DFT results

## AlGa2ScN4 (P2/m)
GGA-PBE results
formation energy: -0.71 eV per atom

## Nb2AsP (Cm)
GGA-PBE results
minimum nearest-neighbour distance: 2.532 Å

## niningerite (MgS), (001)-oriented surface, 7.8 Å film
r²SCAN results
conduction band minimum below the vacuum level: 2.45 eV

## zinc-blende CdO, neutral O vacancy (V_O), 32-atom cell, O-rich
PBE+D3(BJ) results
remark: doubtful: it includes the strain energy of another functional's geometry
formation enthalpy: 2.08 eV

## AgLi (P4/mmm)
revPBE results
out-of-plane (c-axis) ρλ product: 10.44 10⁻¹⁶ Ω m²

## InCdBa3Sb4 (Cm)
SevenNet-0 (machine-learned potential) results
remark: doubtful: the cell and its end members may not have kept one structure
mixing enthalpy with respect to C2/m Ba3Cd2Sb4 and C2/m Ba3In2Sb4: -1.566 meV per atom

## hexagonal diamond Si (P6_3/mmc), (10-10)-oriented surface, 16.6 Å film, hydrogen-capped
BLYP results
computed E_g (direct): 0.836 eV
experiment: bulk Si (phase not stated): smallest direct gap = 3.4 eV (4.2 K, at Γ point)

## TiGeO4 (Cmmm)
MACE-MPA-0 (machine-learned potential) results
mean atomic volume: 10.2 Å³ per atom

## In3PAsSb (Imm2), (100) surface, 10.9 Å film
r²SCAN results
remark: doubtful: it includes the strain energy of another functional's geometry
surface energy σ: 0.54 J/m^2

## ε-SnCu3 (Pmmn), (100)-oriented surface, 4.3 Å film
GGA-PBEsol results
WF: 4.59 eV

## calcite-type CrBO3, Cl dopant on an O site (Cl_O), 8.33% Cl
GGA-PBEsol results
total spin magnetic moment of the cell: 13 Bohr magnetons
largest local magnetic moment (spin contribution): 3.215 Bohr magnetons

## TiTaAl4 (Amm2), neutral Ti vacancy, 36-atom cell
TPSS results
mean density of states in a window of roughly ±0.4 eV centred on E_F: 0.430 states/eV per atom

## BN (P-6m2), isolated sheet, 1 layer
SCAN results
conduction band minimum below the vacuum level: 0.84 eV
experiment: BN (cubic, F-43m): electron affinity = -0.3 eV

## BiAgBa (P6_3/mmc), neutral Ag vacancy (V_Ag), 24-atom cell, from the pure elements
PET-OMat-S (machine-learned potential) results
formation enthalpy: 0.20 eV

## PtNiGeSi (P4mm), (110) surface, 4.8 Å film
GGA-PBE results
mean density of states in a window of roughly ±0.2 eV centred on E_F: 0.275 states/eV per atom

## rock-salt TiN (Fm-3m), (110) surface, 13.4 Å film
GGA-PBEsol results
WF: 3.17 eV
experiment: TiN (Fm-3m): work function = 3.74 eV

## Ti2S3Se (Cm), isolated sheet, 3 layers
PBE+D3(BJ) results
mean nearest-neighbour distance: 2.426 Å
vertical distance between the top and bottom atoms: 15.04 Å
avg. interlayer spacing: 5.934 Å

## bcc Fe (Im-3m), (001) surface, 4.2 Å film
GGA-PBE results
net magnetic moment μ: 2.77 μB/atom

## half-Heusler SnCuMg, (110)-oriented surface, 10.9 Å film
GGA-PBEsol results
mean nearest-neighbour distance: 2.631 Å
film thickness (nucleus to nucleus): 8.784 Å
minimum nearest-neighbour distance: 2.587 Å

## epsilon-ZrH2, N dopant on a H site (N_H), 1 in 32
DFT-LDA results
remark: doubtful: it includes the strain energy of another functional's geometry
substitution energy: -1.80 eV

## delta-TiH2 (Fm-3m), (111)-oriented surface, 12.8 Å film
optB88-vdW results
WF: 4.35 eV

## MgSe, (11-20) slab, about 8 Å thick, with Te for the outermost Se
GGA-PBEsol results
ionization energy: 6.07 eV

## ZnHgCd3Te5 (Cm), (010)-oriented surface, 6.8 Å film
HSE06@PBE results
conduction band minimum below the vacuum level: 3.49 eV

## GaIn2As3 (Cc), (010)-oriented surface, 19.0 Å film
GGA-PBEsol results
surface energy σ: 0.60 J/m^2

## tetragonal ZrO2, (100)-oriented surface, 5.4 Å film
GGA-PBEsol results
computed band gap: 2.55 eV
experiment: bulk ZrO2 (tetragonal, P42/nmc): band gap = 5.8 eV

## CsBi2 (Fd-3m), Ge substituting for Bi, 1 in 16
GGA-PBE results
mean density of states in a window of roughly ±0.4 eV centred on E_F: 0.462 states/eV per atom

## VS2 (P-3m1), isolated sheet, 4 layers
PBE+D3(BJ) results
mean nearest-neighbour distance: 2.331 Å
vertical distance between the top and bottom atoms: 19.83 Å
avg. interlayer spacing: 5.625 Å

## BiSb3Se2Te4 (Cm)
PET-OMAD-S (machine-learned potential) results
mean atomic volume: 30.5 Å³ per atom

## AlScN2 (Pmmn)
DFT-LDA results
computed band gap: 0.75 eV

## Al12Mo2NbTa (Pmmm)
LAK results
remark: doubtful: the cells may differ in a second way, such as a distortion that only some of them made, so their differences needn't come from the stated change
mean density of states in a window of roughly ±0.4 eV centred on E_F: 0.355 states/eV per atom

## HfO2 (P42/nmc), (100) surface, 5.4 Å film
GGA-PBEsol results
computed E_g (direct): 2.638 eV
experiment: bulk HfO2 (monoclinic, P21/c): smallest direct gap = 5.61 eV (powder, 300 K, diffuse reflectance)

## SnSiC2 (P3m1), neutral C vacancy (V_C) (next to 3 Si and 1 Sn), 36-atom cell
GGA-PBEsol results
average outward movement of the atoms coordinating the defect site: 0.004 Å
max. displacement of host atoms: 0.453 Å